When Li substituting for Cu (7-fold site) in Cu3Se2 (Cm) (1 in 18) is calculated with DFT-PBEsol, the unit-cell parameter a is 8.716 Å, the b lattice parameter is 8.894 Å, the unit-cell parameter c is 4.371 Å, the ⟨dNN⟩ (dopant site, 7-fold coordination) is 2.548 Å and the volume change per atom is 0.421 %. We ran DFT-PBE on Si substituting for P (4-fold site) in MoP2 (Cmc21) (1 in 24) and found that its unit-cell parameter a is 3.161 Å, its b lattice parameter is 11.24 Å, its unit-cell parameter c is 5.009 Å, its avg. dopant–NN distance is 2.236 Å and its volume change per atom is 0.226 %. When Ge1 Si5 Sn2 (Cmm2) is calculated with DFT-PBEsol, the unit-cell parameter a is 8.077 Å, the b lattice parameter is 8.104 Å and the unit-cell parameter c is 5.764 Å. When P substituting for S in 2H-MoS2 (P63/mmc) (25% P) is calculated with PBE+D3(BJ), the unit-cell parameter a is 3.142 Å, the unit-cell parameter c is 11.85 Å, the ⟨dNN⟩ (dopant site, 3-fold coordination) is 2.433 Å and the volume change per atom is -2.202 %. We ran rev-vdW-DF2 on Br substituting for Te (next to 3 W) in WMoTe4 (P-6m2) (25% Br) and found that its unit-cell parameter a is 3.460 Å, its unit-cell parameter c is 14.30 Å, its ⟨dNN⟩ (dopant site, 3-fold coordination) is 2.746 Å and its volume change per atom is -2.748 %. We ran DFT-PBE on a (11-20) film of YGa2 (about 8 Å thick) and found that its unit-cell parameter a is 4.106 Å, its b lattice parameter is 7.334 Å, its average nearest-neighbour interatomic distance is 2.729 Å and its out-of-plane distance between the outermost atoms is 6.904 Å. We ran DFT-PBE on Al1 Ga2 In1 P4 (Cm) and found that its unit-cell parameter a is 13.16 Å, its b lattice parameter is 3.966 Å, its unit-cell parameter c is 6.890 Å, its crystallographic density Dx is 3.797 g/cc, its average nearest-neighbour interatomic distance is 2.399 Å and its β (conventional cell) is 99.95 degrees. When P substituting for S (site 3 of 3) in Mo2S3Se (Pmn21) (8.33% P) is calculated with PBE+D3(BJ), the unit-cell parameter a is 3.192 Å, the b lattice parameter is 12.04 Å, the unit-cell parameter c is 5.522 Å, the ⟨dNN⟩ (dopant site, 3-fold coordination) is 2.415 Å and the volume change per atom is -1.289 %. We ran r2SCAN+D3(BJ) on substitutional Br on the Te site (site 2 of 4) in Ga3 In3 Se2 Te4 (Cm) (substituted fraction x = 1/12) and found that its unit-cell parameter a is 18.08 Å, its b lattice parameter is 4.093 Å, its unit-cell parameter c is 10.57 Å, its ⟨dNN⟩ (dopant site, 3-fold coordination) is 2.800 Å and its volume change per atom is -1.092 %. When Mg2CoO4 (Fd-3m) is calculated with DFT-PBE, the unit-cell parameter a is 8.407 Å. When C7 Ta5 Zr2 (P-1) is calculated with DFT-PBEsol, the unit-cell parameter a is 3.177 Å, the b lattice parameter is 5.510 Å and the unit-cell parameter c is 9.546 Å. When Ge7 Si1 (Pmn2_1) is calculated with DFT (r2SCAN), the unit-cell parameter a is 3.974 Å, the b lattice parameter is 13.11 Å and the unit-cell parameter c is 6.882 Å. When substitutional S on the As site in As1 B2 Sb1 (R3m) (substituted fraction x = 1/16) is calculated with DFT-PBEsol, the unit-cell parameter a is 3.545 Å, the unit-cell parameter c is 17.36 Å, the ⟨dNN⟩ (dopant site, 4-fold coordination) is 2.088 Å and the volume change per atom is -0.322 %. When TiPtSe4 (P-3m1) is calculated with PBE+D3(BJ), the unit-cell parameter a is 3.638 Å and the unit-cell parameter c is 10.83 Å. When Al substituting for C (site 1 of 2) in CSi3 (P3m1) (1 in 8) is calculated with DFT (r2SCAN), the unit-cell parameter a is 3.489 Å, the unit-cell parameter c is 11.79 Å, the ⟨dNN⟩ (dopant site, 4-fold coordination) is 2.310 Å and the volume change per atom is 5.617 %. We ran DFT-PBEsol on substitutional Ta on the W site in Hf1 O5 W1 (Pmma) (substituted fraction x = 1/4) and found that its unit-cell parameter a is 7.400 Å, its b lattice parameter is 3.838 Å, its unit-cell parameter c is 6.245 Å, its ⟨dNN⟩ (dopant site, 6-fold coordination) is 1.967 Å and its volume change per atom is 1.414 %. When Ge1 Si3 (Fmm2) is calculated with DFT-PBE, the unit-cell parameter a is 3.913 Å, the b lattice parameter is 9.532 Å and the unit-cell parameter c is 9.648 Å. We ran PBE+D3(BJ) on Pt1 S1 Se3 V1 (Pm) and found that its unit-cell parameter a is 5.504 Å, its b lattice parameter is 3.553 Å, its unit-cell parameter c is 5.869 Å, its crystallographic density Dx is 7.455 g/cc, its average nearest-neighbour interatomic distance is 2.421 Å and its β (conventional cell) is 91.65 degrees. We ran DFT-PBEsol on substitutional Si on the Al site (next to 8 Al and 4 W) in Al5 Cu1 Mo1 W1 (P4/mmm) (substituted fraction x = 1/20) and found that its unit-cell parameter a is 3.751 Å, its unit-cell parameter c is 8.195 Å, its ⟨dNN⟩ (dopant site, 12-fold coordination) is 2.751 Å and its volume change per atom is -0.276 %. When NaH (Fm-3m) is calculated with DFT-PBEsol, the unit-cell parameter a is 4.791 Å. Experiment gives it a = 4.883 Å (cubic rock salt, 300 K, synchrotron powder X-ray diffraction). When alpha′-Ag3In is calculated with DFT (r2SCAN), the unit-cell parameter a is 4.188 Å, the crystallographic density Dx is 9.912 g/cc, the average nearest-neighbour interatomic distance is 2.961 Å and the average nearest-neighbor distance around Ag (CN = 12) is 2.961 Å. When it is measured, a = 4.144 Å (diffraction). When Hf1 O8 Sn3 (C222) is calculated with DFT (r2SCAN), the unit-cell parameter a is 5.635 Å, the b lattice parameter is 10.39 Å and the unit-cell parameter c is 5.635 Å. We ran DFT-PBE on substitutional Sn on the Al site (site 4 of 5) in Al10 Nb1 Ta1 (P312) (dopant: Sn, 2.5%) and found that its unit-cell parameter a is 5.041 Å, its unit-cell parameter c is 9.018 Å, its ⟨dNN⟩ (dopant site, 12-fold coordination) is 2.937 Å and its volume change per atom is 1.284 %. We ran rev-vdW-DF2 on a 2D sheet of Ge1 Se2 Sn1 and found that its unit-cell parameter a is 4.057 Å, its b lattice parameter is 4.438 Å, its average nearest-neighbour interatomic distance is 2.633 Å, its out-of-plane distance between the outermost atoms is 8.431 Å and its average nearest-neighbor distance around Se (CN = 3) is 2.709 Å. When cubic strontium tin oxide is calculated with DFT-PBE, the unit-cell parameter a is 4.112 Å, the crystallographic density Dx is 6.074 g/cc, the average nearest-neighbour interatomic distance is 2.226 Å and the average nearest-neighbor distance around Sn (CN = 6) is 2.056 Å. As measured, SrSnO3 (orthorhombic, Pnma) has a density of 6.56 g/cm³ (powder, X-ray density). When P substituting for Se (7-fold site) in Na6ZnSe4 (P63mc) (1 in 16) is calculated with DFT-PBEsol, the unit-cell parameter a is 9.262 Å, the unit-cell parameter c is 7.117 Å, the avg. dopant–NN distance is 2.325 Å and the volume change per atom is 0.000 %. We ran DFT-PBEsol on Co2 Fe1 Ni1 (P4/mmm) and found that its unit-cell parameter a is 3.473 Å and its unit-cell parameter c is 3.504 Å. When SnMoS2Se2 (P3m1) is calculated with PBE+D3(BJ), the unit-cell parameter a is 3.429 Å and the unit-cell parameter c is 12.22 Å. When C substituting for N (next to 3 Al and 1 In) in AlInN2 (R3m) (25% C) is calculated with DFT-PBEsol, the unit-cell parameter a is 3.315 Å, the unit-cell parameter c is 16.73 Å, the ⟨dNN⟩ (dopant site, 4-fold coordination) is 2.080 Å and the volume change per atom is 3.260 %. We ran PBE+D3(BJ) on S7 Se2 (P1) and found that its unit-cell parameter a is 6.173 Å, its b lattice parameter is 6.276 Å and its unit-cell parameter c is 6.281 Å. We ran DFT-PBEsol on Ca1 Cu1 P1 (P6_3/mmc) and found that its unit-cell parameter a is 3.979 Å, its unit-cell parameter c is 7.791 Å, its crystallographic density Dx is 4.185 g/cc, its average nearest-neighbour interatomic distance is 2.535 Å and its shortest nearest-neighbor distance is 2.297 Å. In the lab, it shows a = 4.055 Å (X-ray diffraction). We ran DFT-PBEsol on Al2 La1 O6 Y1 (R32) and found that its unit-cell parameter a is 5.309 Å and its unit-cell parameter c is 12.85 Å.